{"formula": "Bi₂MnSe₄", "sg": "I4₁/amd", "xc": "DFT (LDA)", "largest spin moment on one atom [μB]": 4.402, "experimental value": "Bi2MnSe4 (C2/m): ordered moment 3.45 μB (single crystal, for Mn, 4.2 K, single-crystal neutron diffraction)"}